At the r²SCAN level, Na2HfO3 (C2/m, monoclinic) shows a volume of 12.2 Å³ per atom.
When Pd5In3 (Pbam) is measured, the volume is 16.35 Å³/atom (diffraction). According to r²SCAN, Pd5In3 (Pbam) has a volume of 16.7 Å³ per atom.
At the r²SCAN level, Ba24Sr11VO36 (P1, triclinic) shows a volume of 19.8 Å³ per atom.
According to r²SCAN, CsHgTl3 (I4mm, tetragonal) has a volume of 36.1 Å³ per atom.
At the r²SCAN level, Ba5Ag2Au2 (Cmce, orthorhombic) shows a volume of 37.2 Å³ per atom.
At the PBEsol level, Sc6In2N (Fm-3m) shows a volume of 19.6 Å³ per atom.
According to HSE06, MgAl2SiN4 (Pc) has a volume of 10.5 Å³ per atom.
At the r2SCAN+U+rVV10 level, VBr3 (P-1, triclinic) shows a volume of 27.5 Å³ per atom.
According to r²SCAN, Ni3O4 (Cmmm, orthorhombic) has a volume of 9.8 Å³ per atom.
According to r2SCANh, Hg8Zn7CrO16 (R-3m, rhombohedral) has a volume of 13.2 Å³ per atom.
According to r²SCAN, Ca3Ag8 (Im-3m, cubic) has a volume of 22.2 Å³ per atom.
At the r2SCAN+D4 level, Au2Sb3 (P63/mmc) shows a volume of 25.2 Å³ per atom.